[PET-OMat-S (machine-learned potential)] AlB2-type TiB2 [P6/mmm]: volume per atom = 8.6 Å^3/atom; vs expt.: volume 8.55 Å³/atom (diffraction)
[vdW-DF-cx] NaAsSe2 [R-3m]: bulk modulus B_0 = 41 GPa
[r2SCAN] orthorhombic Rb2TlI3 (rubidium thallium iodide) [Immm]: softest optical mode frequency at q = 0 (negative if unstable) = 25.03 1/cm
[PBEsol] BaRuIrAs2 [I-4m2] (remark: without LO-TO splitting): top zone-centre optical mode = 264 1/cm
[HISS] tetragonal In2CdF4 (indium cadmium fluoride) [I4/mmm]: computed smallest direct gap = 2.434 eV
[MACE-MPA-0 (machine-learned potential)] tetragonal intermetallic CsRb3Mg4Bi4 [I4mm]: Voigt–Reuss–Hill shear modulus = 11.07 GPa, E_Hill = 27.58 GPa, maximum zone-centre vibrational frequency of the computational cell = 220.1 1/cm, ΔE_mix vs. P4/nmm CsMgBi and P4/nmm RbMgBi = 2.030 meV/atom, polycrystalline Poisson's ratio ν (Hill average) = 0.245, polycrystalline longitudinal sound velocity = 2.599 km/s
[r2SCAN] AlB2-type YB2: volume per atom = 12.1 Å^3/atom; vs expt.: volume 12.12 Å³/atom (diffraction)
[r²SCAN+rVV10] monoclinic PbP (lead phosphide) [C2/m]: volume per atom = 25.8 Å^3/atom
[LDA] trigonal Mg5CdO6 (magnesium cadmium oxide) [P-3m1], in the unit cell of Mg5ZnO6: computed band gap = 2.75 eV
[GFN1-xTB (tight binding)] orthorhombic ordered Al0.25Ga0.75P [Amm2]: volume per atom = 23.3 Å^3/atom
[HSE12s+SOC] hexagonal Hf2S (hafnium sulfide) [P63/mmc], +1.2% equibiaxial strain in (10-10) (remark: doubtful): DOS near E_F (about ±0.2 eV) = 0.397 states/eV per atom
[PET-OMAD-S (machine-learned potential)] triclinic Li6Cl2IBr3 [P1]: volume per atom = 24.0 Å^3/atom
[LAK] orthorhombic intermetallic Re5Ga [Cmmm], +3% equibiaxial strain in (100), other strain components zero: DOS near E_F (about ±0.2 eV) = 0.886 states/eV per atom
[PBEsol] cubic intermetallic MgHf2Ir [Fm-3m]: Debye characteristic temperature from elastic data = 190.2 K
[HSE06] chalcopyrite CdGeAs2, under uniaxial strain of -1.5% in the [110] direction: computed smallest direct gap = 0.530 eV, ΔE vs. the undeformed cell = 1.573 meV/atom, uniaxial normal stress (compression negative) = -1.324 GPa; vs expt.: unstrained CdGeAs2 (I-42d): band gap 0.53 eV
[r2SCAN] orthorhombic K3Na2AgTe3 (potassium sodium silver telluride) [Amm2]: avg. distance from Ag to its 12 NNs = 3.507 Å
[PET-MAD-S 1.6 (machine-learned potential)] trigonal Rb2LiAlF6 (rubidium lithium aluminum fluoride) [P-3m1], -2% equibiaxial strain in (11-20): volume per atom = 14.1 Å^3/atom
[PET-OMAD-S (machine-learned potential)] tetragonal PtTe3 (platinum telluride) [P4/mmm]: elastic stiffness coefficient c44 = 14.44 GPa, polycrystalline Poisson's ratio ν (Hill average) = 0.371
[PBEsol] monoclinic PbGeSTe [Cm]: ρ_calc = 7.046 g/cc, nearest-neighbor distance averaged over all atoms = 2.744 Å, cell parameter a = 7.296 Å, b lattice parameter = 4.156 Å, c lattice constant = 13.89 Å, β (conventional cell) = 100.4 deg
[PBEsol] hexagonal BaMgPH [P63mc] (remark: without LO-TO splitting): top zone-centre optical mode = 1137 1/cm
[HSE06] La2Ag2O5 [C2/m]: computed band gap = 0.00 eV
[HSE06] orthorhombic ordered BeTe0.75Se0.25 [Amm2], +3% equibiaxial strain in (010): computed smallest direct gap = 2.313 eV, ΔE vs. the undeformed cell = 12.93 meV/atom, mean in-plane stress (negative in compression) = 3.045 GPa
[PBEsol] YGaAs2 [P-4m2]: softest optical mode frequency at q = 0 (negative if unstable) = 38.09 1/cm
[r2SCAN] tetragonal KInF2Cl2 [P4/mmm]: computed band gap = 3.98 eV
[PBEsol+D3] ZnInAsTe [R3m], on the lattice of ZnInAsSe: computed band gap = 0.48 eV
[r2SCAN] rhombohedral ScAuTe2 (scandium gold telluride) [R-3m]: formation energy = -0.84 eV/atom
[MACE-MPA-0 (machine-learned potential)] rhombohedral Pd3Si2 (palladium silicide) [R-3m], +2.4% equibiaxial strain in (0001), other strain components zero: softest optical mode frequency at q = 0 (negative if unstable) = 48.06 1/cm
[PBEsol+SOC] tetragonal NbSiAs [P4/nmm], in the unit cell of NbSiSb: DOS near E_F (about ±0.2 eV) = 0.263 states/eV per atom
[r2SCAN] LiAgIn2 [Fm-3m]: ρ_calc = 7.239 g/cc, nearest-neighbor distance averaged over all atoms = 2.949 Å, cell parameter a = 6.812 Å, mean distance d_avg of the 8 nearest atoms from the Ag site = 2.949 Å
[rigid-ion Morse (force field)] orthorhombic ordered Ba0.5Sr0.5O [Pmma], 1:1 superlattice: volume per atom = 19.1 Å^3/atom
[PET-OMAD-S (machine-learned potential)] tetragonal LiCuGa2Se4 (lithium copper gallium selenide) [I-42m], under uniaxial strain of +1% in the [100] direction: softest optical mode frequency at q = 0 (negative if unstable) = 70.10 1/cm
[PBEsol] tetragonal intermetallic Ti3Ru2Cu [P4/mmm]: elastic stiffness coefficient c33 = 255.5 GPa, elastic stiffness coefficient c44 = 84.84 GPa, directionally averaged bare plasma frequency = 3.908 eV, intraband plasma energy for polarisation parallel to the basal plane = 4.190 eV, ħω_p,c = 3.273 eV, orientation-averaged ρλ product = 12.11 10⁻¹⁶ Ω m²